| Compound | Space group | Method | Remark | Result | experiment |
|---|---|---|---|---|---|
| Ir27 Ni18 Pa1 Th8 | P6/mmm, No. 191 | r2SCAN | - | G 94 GPa; E 250 GPa | - |
| Ga3 N5 Sc2 | P6$_{3}$/mmc, No. 194 | r2SCAN | - | mass density 5.14 g/cm³; formation energy with respect to competing phases 281 meV atom⁻¹; cohesive energy of the solid 5.03 eV/atom | - |
| Sb1 Sc2 Te5 | P1, No. 1 | r2SCAN+rVV10 | - | computed direct band gap 0.27 eV | - |
| Al6 N3 O1 | P3m1, No. 156 | r2SCAN | - | volume per atom 12.8 A^3/atom | - |
| YCoZn4 | P-6m2 | r2SCAN | - | ΔE$_{f}$ -0.26 eV/atom | - |
| CuNi9O10 | P-1 | r2SCAN+U | - | G 91 GPa; E 239 GPa | - |
| tetradymite-type Sb$_{2}$Te$_{2}$Se | - | HSE06 | without spin-orbit coupling | computed band-gap energy 0.35 eV | band gap 0.34 eV (296 K, optical transmission) |
| Ag3 Ge2 Hg2 Li1 Te8 | P$\bar{4}$, No. 81 | r2SCAN+rVV10 | - | G 13 GPa; E 35 GPa | - |